Calculated properties

formula & space group & system & method & remark & result & experiment \\
\hline
monoclinic Sb$_{2}$SeTe$_{2}$ & Cm & sheet, number of layers: 1 & rev-vdW-DF2 & doubtful & ionization potential (IP) 5.35 eV & - \\
(010) orthorhombic Fe$_{2}$Co surface & Fmmm & 6.0 Å thick layer & AM05 & - & net magnetic moment μ 2.32 μB/atom & - \\
Ag2Cr3Se4S2Te & P3 & - & hybrid DFT (HSE06) & - & calculated band-gap energy 0.00 eV & - \\
orthorhombic titanium orthosilicate (TiSiO$_{4}$) & Cmmm & neutral vacant O site (Va$_\text{O}$) (next to 2 Si and 1 Ti), supercell of 24 atoms & DFT (PBE) & - & average outward displacement of the defect's nearest neighbors 0.290 Å; displacement d$_{max}$ of the most displaced host atom 0.340 Å & - \\
monoclinic Li$_{2}$AgF$_{4}$ & C2/c & Mg incorporated on the Li sublattice (Mg$_\text{Li}$) (site 1 of 2), 12.5% Mg doping & DFT (PBEsol) & doubtful: the average over energy may be far from the value at the Fermi level itself, and can even change the other way & near-Fermi-level density of states (DOS, window half-width ≈ 0.4 eV) 0.359 states/eV per atom & - \\
rhombohedral sodium bismuth sulfide (NaBiS$_{2}$) & R-3m & (11-20) face, 6.0 Å thick layer & DFT (PBEsol) & - & calculated smallest valence-to-conduction band gap at the same k-point 0.474 eV & NaBiS2 (alloy, Fm-3m): band gap 1.4 eV (nanostructure, optical absorption) \\
monoclinic SnPtS$_{2}$Se$_{2}$ & P2/m & neutral S on the Se site (S$_\text{Se}$), 24 atoms per supercell, pure elements as reference & DFT (PBE) & doubtful: it includes the strain energy of another functional's geometry & formation energy E$_{f}$ -0.12 eV & - \\
(110) rock-salt lithium chloride surface & Fm-3m & 5.4 Å thick layer & hybrid DFT (HSE06) & - & CBM depth below vacuum 1.50 eV & - \\
rhombohedral alumina (Al$_{2}$O$_{3}$) & R-3 & In incorporated on the Al sublattice (In$_\text{Al}$) (site 1 of 3), 1 in every 16 substituted & DFT (LDA) & - & lattice constant a 4.847 Å; c lattice constant 13.40 Å; average of the 6 shortest interatomic distances from the doping site 2.087 Å; change in cell volume per atom 3.394 % & - \\
monoclinic CsSrI$_{2}$Cl & Pm & - & DFT (PBEsol) & doubtful: it includes the strain energy of another functional's geometry & heat of formation -1.97 eV/atom & - \\
cubic TiNbCo$_{4}$ & F-43m & neutral H interstitial (H$_\text{i}$), supercell of 24 atoms & DFT (PBE) & doubtful & M$_{tot}$ per cell 5.841 μ_B & - \\
hexagonal ScAgGe & P-62m & Si incorporated on the Ge sublattice (Si$_\text{Ge}$) (next to 3 Ag and 6 Sc), 1 in every 9 substituted & revTPSS & - & near-Fermi-level density of states (DOS, window half-width ≈ 0.4 eV) 0.236 states/eV per atom & - \\
VFeSb & F-43m & - & SevenNet-0 (machine-learned potential) & - & isotropic aggregate V$_{P}$ 4.299 km s⁻¹; polycrystalline shear wave velocity 1.466 km s⁻¹; Debye temperature from elastic constants 195.1 K & - \\
rhombohedral Hf$_{2}$Zr$_{3}$N$_{5}$ & R-3m & - & r2SCAN+rVV10 & - & near-Fermi-level density of states (DOS, window half-width ≈ 0.4 eV) 0.306 states/eV per atom & - \\
Sn4S3Se5 & Pm & As substituting for S (site 1 of 3), 1 in 6 & PBE+D3(BJ) & doubtful & energy of substitution 1.47 eV & - \\
rhombohedral InGa$_{4}$P$_{2}$As$_{3}$ & R3m & - & DFT (PBE) & - & lattice constant a 4.054 Å; c lattice constant 49.89 Å & - \\
Ta2O5 & Pmmn & (010) surface, 6.6 Å film & revPBE & - & surface energy 0.59 J m-2 & - \\
trigonal Sn$_{2}$Si$_{4}$C$_{5}$Ge & P3m1 & neutral vacant Si site (Va$_\text{Si}$) (site 1 of 4), supercell of 36 atoms & DFT (LDA) & - & near-Fermi-level density of states (DOS, window half-width ≈ 0.4 eV) 0.060 states/eV per atom & - \\
(0001) beta-tin nitride surface & - & 3.4 Å thick layer & DFT (PBEsol) & - & ionization potential (IP) 6.13 eV & Sn3N4 (Fd-3m): ionisation energy 5.9 eV (film) \\
(010) orthorhombic SnGeO$_{4}$ surface & P2$_{1}$2$_{1}$2 & 10.2 Å thick layer & HSE06@PBE & - & ionization potential (IP) 8.84 eV & - \\
monoclinic In$_{4}$Ga$_{3}$P$_{6}$As & Cm & - & PET-MAD-S 1.6 (machine-learned potential) & - & Hill shear modulus 37.58 GPa; Hill-averaged Young's modulus 95.16 GPa; Poisson's ratio (Voigt–Reuss–Hill average) 0.266; calculated Vickers hardness (empirical relation) 5.675 GPa & - \\
pyrite-type platinum diantimonide & Pa-3 & - & SCAN & - & near-Fermi-level density of states (DOS, window half-width ≈ 0.4 eV) 0.143 states/eV per atom & - \\
HgBrI & P-4m2 & - & PBE+D3(BJ) & - & calculated largest E$_{g}$ near the Fermi energy 0.859 eV; calculated highest occupied to lowest unoccupied eigenvalue gap 0.859 eV & HgBrI (alloy, Cmc21): band gap 2.7 eV (approximate absorption edge from UV-vis diffuse reflectance) \\
Mo2N & R-3m & - & MACE-MPA-0 (machine-learned potential) & - & average volume per atom 11.9 Å^3/atom & Mo2N (I41/amd): volume 11.76 Å³/atom (diffraction) \\
(110) tetragonal W$_{3}$Mo$_{2}$ surface & I4/mmm & 6.7 Å thick layer & DFT (PBEsol) & - & surface energy 3.50 J m-2 & - \\
rhombohedral BiSbSe$_{2}$Te & R3m & sheet, 3-layer slab & hybrid DFT (HSE06) & - & calculated band-gap energy 0.32 eV & bulk BiSbSe2Te (tetradymite solid solution, R-3m): band gap 0.3 eV (77 K, scanning tunneling spectroscopy) \\
(001) CrB-type scandium monosilicide surface & - & 10.9 Å thick layer & DFT (PBE) & doubtful: it includes the strain energy of another functional's geometry & surface energy 1.37 J m-2 & - \\
ScSbSeTe$_{2}$ & - & sheet & hybrid DFT (HSE06) & - & calculated band-gap energy 1.00 eV & - \\
(001) monoclinic Hg$_{2}$As$_{3}$I surface & C2/c & 4.2 Å thick layer & DFT (PBE) & - & avg. NN distance r$_{NN}$ 2.605 Å; vertical distance between the film's topmost and bottommost nuclei 2.499 Å; minimum interatomic distance 2.467 Å & - \\
Ti2SiGe & P-6m2 & (010) surface, 3.5 Å film & DFT (PBEsol) & - & avg. NN distance r$_{NN}$ 2.481 Å; vertical distance between the film's topmost and bottommost nuclei 2.039 Å; minimum interatomic distance 2.470 Å & - \\
W5Mo2 & C2/m & - & PET-OMat-S (machine-learned potential) & - & lowest zone-center optical phonon frequency (negative if imaginary) 97.63 cm-1 & - \\
HfZrO4 & Pmmn & (100) surface, 8.9 Å film & DFT (PBE) & doubtful: it includes the strain energy of another functional's geometry & surface energy 1.36 J m-2 & - \\